Computed values

formula; symmetry; case; theory; remark; ionization energy [eV]; observed
In4NP3; R3m; (11-20) surface, 10.2 Å film; PBE; -; 5.13; -
NaAgClBr; R3m; (11-20) surface, 8.3 Å film; LDA; -; 5.98; -
AlGa₃As₃Sb(0 1 0); Cm, #8; 4.1 Å thick; PBEsol; -; 5.23; -
3R-molybdenum disulphide; -; 2D sheet, 1 monolayer; LDA; -; 6.16; MoS2 (2H monolayer, P63/mmc): ionisation energy 6.02 eV (monolayer, UPS)
Bi₃SbSe₃Te₃; -; 2D sheet; revPBE; -; 5.28; -
HfSiO4; P63mc; (10-10) surface, 5.1 Å film; TPSS; -; 7.64; -
wurtzite indium(III) antimonide(112̄0); -; 6.9 Å thick; rev-vdW-DF2; -; 5.07; InSb (F-43m): ionisation energy 4.77 eV
In₂Bi₂As₃Br₃; Cm, #8; 2D sheet, 1 monolayer; LDA; doubtful; 5.32; -